First-principles data

[DFT-PBEsol] rhombohedral Sb (R3̄m), +0.5% (112̄0) biaxial strain: volume = 30.1 Å^3/atom [measured: unstrained Sb (R-3m): volume 29.96 Å³/atom (4 K, diffraction)]